DFT results

With r2SCAN, from the optical spectrum, we obtain for W<sub>2</sub>VNb in Immm, no. 71 a plasma frequency of the Drude term of 7.14 eV.
Calculations on Mn5Fe5Si6 in Amm2 with r2SCAN+DMFT at 600 K with a fixed double counting yield a light transmittance τ<sub>v</sub> (metal film, thickness 10 nm, DMFT) of 30 %, a paramagnetic gap from the DMFT optics calculation of 0.0 eV, a DMFT optical spectral weight below 0.5 eV relative to band theory of 105 %, a DMFT absorption coefficient at 5000 nm of 22.5 per μm, a reflectivity at 5000 nm (DMFT) of 80 % and a flat-surface solar absorptivity calculated by DMFT of 48.2 %.
With linear response in r2SCAN, we obtain for Y<sub>8</sub>As<sub>3</sub>S<sub>4</sub> in C2/m, no. 12 an electron-phonon interaction constant λ of 0.29.
With DFT-HSE06, we obtain for SnTe in Cmcm, no. 63 a computed lowest direct bandgap of 0.86 eV. When SnTe (NaCl type, Fm-3m) is measured, the band gap is 0.18 eV (300 K).
Calculations on InAuCa in Pnma, no. 62 with DFT-r2SCAN yield a computed energy gap of 0.00 eV.
With DFT-r2SCAN, we obtain for tetragonal Ag$_{2}$BeSiSe$_{4}$(101) surface in No. 82 a specific surface energy of 0.36 J/m2.
With DFT-r2SCAN, we obtain for GaCsS<sub>2</sub>-mC16 a V/N of 31.6 Å³/atom. As measured, it has a volume of 30.83 Å³/atom (diffraction).
Calculations on Sn<sub>2</sub>BaNa in Amm2, no. 38 with r2SCAN+rVV10 yield a net magnetization of 0.00 Bohr magnetons per atom.
Calculations on the (111) surface of ZrO2 in Pca21 with r2SCAN+rVV10 yield a specific surface energy of 1.57 J/m2. In experiments on ZrO2 (monoclinic, P21/c), the mean surface energy is 3.4 J/m² (surface enthalpy, anhydrous surface, averaged over facets, calorimetry on nanoparticles).
Calculations on rhombohedral Sb<sub>2</sub>Te<sub>3</sub> with r2SCAN+rVV10 yield a mass density of 6.33 g/cm3, a formation energy with respect to competing phases of -36 meV/atom and a cohesive energy per atom of 2.75 eV/atom. Experimentally, it has a density of 6.29 g/cm³ (solid at its melting point) and a cohesive energy of 2.53 eV per atom (heats of formation).
With DFT-r2SCAN, we obtain for Ti<sub>3</sub>MgLa<sub>4</sub>O<sub>12</sub> (112) in P-1, no. 2 a work function φ of 3.04 eV.
With DFT-PBEsol, we obtain for Ga<sub>2</sub>MgY<sub>2</sub> in P4/mbm, no. 127 a V/N of 22.6 Å³/atom.